Simulation summary

| crystal | space group | theory | remark | formation energy [eV atom⁻¹] | measured |
|---|---|---|---|---|---|
| AtBr$_2$Cl | Cmc2$_1$ | DFT (LDA) | doubtful: it relaxed to a cell whose proportions differ from the given one's by over 8% | -0.5 | - |
| ordered Ge$_4$BiAs$_{0.5}$P$_{1.5}$ | Pm | DFT (LDA) | - | 0.2 | - |
| Pb$_4$Ge$_7$C$_5$ | Pm | DFT-PBEsol | - | 0.6 | - |
| Ru$_5$MoSi$_4$ | P4/mmm | DFT-r2SCAN | - | -0.6 | - |
| CO$_2$ | Fm-3m | DFT-PBEsol | doubtful: it includes the strain energy of another functional's geometry | 2.2 | - |
| SnAg$_3$ | Imm2 | DFT-HSE06 | doubtful: it includes the strain energy of another functional's geometry | 0.0 | SnAg3 (Pmmn): formation enthalpy -18.76 kJ/mol (298.15 K, solid-state EMF at 327-427 K) |
| Ni$_3$CuNb$_8$ | C2/m | MACE-MPA-0 (machine-learned potential) | - | -0.1 | - |
| NiCoRhV | Pmmm | DFT-PBEsol | - | -0.3 | - |
| IrPbBaGe$_2$ | I4mm | DFT-PBEsol | - | -0.4 | - |
| Fe2CoMn3 | P2/m | DFT (LDA) | not the ground state; doubtful | -0.1 | - |
| Hf2ZrSn2Te10 | P-3m1 | DFT-r2SCAN | doubtful: it includes the strain energy of another functional's geometry | -0.7 | - |
| NbRuCoAl | F-43m | PET-OMat-S (machine-learned potential) | - | -0.5 | - |
| Nb3MoAl2B2 | P3m1 | MS-B86bl | - | -0.4 | - |
| BiGaTe3 | R3m | DFT-r2SCAN | - | 0.0 | - |
| Zn$_3$Cu$_4$ | Immm | r2SCAN+rVV10 | - | -0.1 | - |
| PtHf$_3$ | Pm-3n | r2SCAN-L | - | -0.5 | - |
| YFeO3 | P4mm | DFT-r2SCAN | not the ground state | -2.6 | - |
| VTaSi | P-62m | DFT (LDA) | doubtful: it includes the strain energy of another functional's geometry | -0.6 | - |
| AgKO$_2$ | C2/m | DFT-HSE06 | - | -0.6 | - |
| Ca2YSe3 | P-3m1 | r2SCAN+D3(BJ)-ATM | - | -2.3 | - |
| CsNa5As2 | Immm | DFT-r2SCAN | - | -0.5 | - |
| CuOI | Pna2$_1$ | HSE06+D3(BJ) | - | -0.2 | - |
| Al$_5$PtFe$_4$ | P4/mmm | MACE-MPA-0 (machine-learned potential) | - | -0.5 | - |
| InCs$_3$Br$_6$ | Fm-3m | DFT-r2SCAN | - | -1.7 | - |